First-principles data

| compound | space group | system | method | volume per atom [Å3/atom] | measured |
|---|---|---|---|---|---|
| C40 VSi2 | - | - | DFT-PBE | 12.8 | volume 12.82 Å³/atom (diffraction) |
| Ce2U5O13 | C2 | - | r2SCAN+U | 14.8 | - |
| ScWO4 | Pmc2_1 | - | r2SCAN+U | 13.0 | - |
| orthorhombic PrScO3 | - | - | DFT-PBE | 13.4 | volume 13.01 Å³/atom (298 K, diffraction) |
| RbSm5Te8 | C2/m | - | DFT-PBE | 39.5 | - |
| Fe2AlMoO6 | P1 | - | r2SCAN+U | 10.3 | - |
| SrPb3 | Pm-3m | - | DFT-r2SCAN | 31.3 | SrPb3 (P4/mmm): volume 30.84 Å³/atom (diffraction) |
| ScPt2Be3 | P6/mmm | - | DFT-r2SCAN | 13.3 | - |
| Hf2Al | I4/mcm | - | DFT-r2SCAN | 20.2 | - |
| V4Ni2N | Fd-3m | - | DFT-r2SCAN | 11.2 | - |
| CsFe2As2 | I4/mmm | - | DFT (LDA) | 20.1 | - |
| Mo6Co16Si7 | Fm-3m | - | DFT-r2SCAN | 11.5 | - |
| InIr3S6 | P2 | - | DFT-r2SCAN | 17.1 | - |
| LiAuO2 | C2/m | - | DFT-PBE | 11.8 | - |
| Mn2SbI | P-6m2 | - | r2SCAN+rVV10 | 25.5 | - |
| AlOBr | Pmmn | - | DFT-r2SCAN | 17.0 | - |
| cubic double perovskite Sr2MnTeO6 | - | - | DFT-HSE06 | 13.0 | - |
| SnSe2 | R-3m | - | r2SCAN+rVV10 | 26.8 | SnSe2 (P-3m1): volume 25.74 Å³/atom (diffraction) |
| FeCoP | F-43m | - | DFT-r2SCAN | 12.6 | - |
| MnThO3 | Pnma | - | r2SCAN+U | 13.2 | - |
| CsCoFeO4 | I-4 | - | DFT-r2SCAN | 19.7 | - |
| CrS | P4_2/mmc | - | DFT-PBE | 19.4 | CrS (P63/mmc): volume 14.81 Å³/atom (diffraction) |
| RuIr2Zn | P-6m2 | - | DFT-PBE | 14.2 | - |
| CaOs2B2 | Fddd | nonmagnetic calculation | DFT-PBE | 14.9 | - |
| ZnBe2N2 | P-4m2 | - | r2SCANh | 8.3 | - |
| GdV2B6 | Immm | - | DFT-PBE | 9.7 | - |
| LiNO3 | R-3c | - | DFT-r2SCAN | 9.4 | - |
| MnFe2O4 | P2/m | - | r2SCAN+U | 11.1 | MnFe2O4 (Fd-3m): volume 10.96 Å³/atom (diffraction) |
| Ni3SbO6 | P1 | - | r2SCAN+U | 10.3 | - |
| PbCuTeO4 | Cc | - | r2SCAN+rVV10 | 14.9 | - |
| SrHgO2 | R-3 | - | DFT-r2SCAN | 18.7 | SrHgO2 (P3221): volume 20.14 Å³/atom (diffraction) |
| TbHTe | P-6m2 | - | r2SCAN+rVV10 | 19.4 | - |